DFT results

MACE-MPA-0 (machine-learned potential) gives orthorhombic PtPd3CoCu5 (No. 25) an atomic volume of 13 Å³ per atom.

PBEsol predicts that monoclinic In2Y4O (No. 11) (+2% (001) biaxial strain) has an atomic volume of 26 Å³ per atom.

PBEsol gives monoclinic PbGe3O8 (No. 12) ([010] axis strained uniaxially by -0.8%) an atomic volume of 10 Å³ per atom.

PBEsol predicts that rhombohedral Co9WVTi (No. 160) (-3.6% (11-20) biaxial strain) has an atomic volume of 10 Å³ per atom.

r2SCAN gives orthorhombic Pd2Cu6Ru (No. 71) an atomic volume of 13 Å³ per atom.

PET-OMAD-S (machine-learned potential) predicts that rhombohedral Pt2SiGe2 (No. 160) has an atomic volume of 20 Å³ per atom.

vdW-DF2 gives rhombohedral Ga2AuPt4La (No. 166) an atomic volume of 21 Å³ per atom.

SCAN+rVV10 predicts that B3AlN3As (Pmm2) has an atomic volume of 10 Å³ per atom.

sX-LDA predicts that B2NP (Pmn21) has an atomic volume of 8 Å³ per atom.

r2SCAN+D3(BJ) predicts that orthorhombic carbon disulfide (No. 64) has an atomic volume of 26 Å³ per atom.

r2SCAN+rVV10 predicts that trigonal carbon diselenide (No. 164) has an atomic volume of 17 Å³ per atom.

PBEsol predicts that orthorhombic Mn3B4 (No. 71) has an atomic volume of 8 Å³ per atom. When it is measured, the volume is 8.24 Å³/atom (diffraction).

HSE06 gives Mg2Hg3Te5 (I-4m2) (-0.8% biaxial strain in the (001) plane) an atomic volume of 34 Å³ per atom.

r2SCAN gives V4N (Pm-3m) (-1% biaxial strain in the (110) plane) an atomic volume of 12 Å³ per atom.

rVV10 predicts that CClF3 (Cmc21) (at 3 GPa) has an atomic volume of 13 Å³ per atom.

optB88-vdW gives L12 Ni3Sn (Pm-3m) (-1% biaxial strain in the (001) plane) an atomic volume of 13 Å³ per atom. Experiment gives unstrained Ni3Sn (Pm-3m) a volume of 13.03 Å³/atom (diffraction).

r2SCAN gives cubic NbSrS3 (No. 221) an atomic volume of 23 Å³ per atom.

EAM (force field) predicts that W2Mo5Co (Pmmm) has an atomic volume of 15 Å³ per atom.

PBEsol gives tetragonal PdGdMg2 (No. 139) an atomic volume of 20 Å³ per atom.

CHGNet 0.3.0 (machine-learned potential) predicts that Mn2MoN (R3m) has an atomic volume of 11 Å³ per atom.

MACE-MPA-0 (machine-learned potential) predicts that YTiTa2O8 (I-4) has an atomic volume of 11 Å³ per atom.

PBEsol predicts that TiRu2Ni (P4/mmm) has an atomic volume of 13 Å³ per atom.

CHGNet 0.3.0 (machine-learned potential) predicts that tetragonal MoW3O12 (No. 107) (external pressure of 9 GPa) has an atomic volume of 14 Å³ per atom.

vdW-DF3-opt2 predicts that orthorhombic CH4N2O (No. 18) (external pressure of 2 GPa) has an atomic volume of 7 Å³ per atom.

MACE-MPA-0 (machine-learned potential) predicts that monoclinic Co3Ru2Mn (No. 12) has an atomic volume of 12 Å³ per atom.

PET-OMat-S (machine-learned potential) gives triclinic Mg2SiGeO6 (No. 1) ([001] axis strained uniaxially by +1.5%) an atomic volume of 11 Å³ per atom.

r2SCAN+rVV10 gives trigonal RhNiTlCl6 (No. 162) an atomic volume of 26 Å³ per atom.

r2SCAN gives monoclinic Ti3HfO8 (No. 12) an atomic volume of 11 Å³ per atom.

r2SCAN+D3(BJ) predicts that monoclinic TcHgF6 (No. 12) (remark: doubtful: two programs disagree under rev-vdW-DF2) has an atomic volume of 14 Å³ per atom.

r2SCAN predicts that A15 PbV3 (No. 223) has an atomic volume of 16 Å³ per atom. When it is measured, the volume is 15.04 Å³/atom (diffraction).

r2SCAN predicts that monoclinic MoCr2WZr2 (No. 12) has an atomic volume of 17 Å³ per atom.

rVV10 gives triclinic C6H14AgN4O12 (No. 2) (-1% (001) biaxial strain) an atomic volume of 9 Å³ per atom.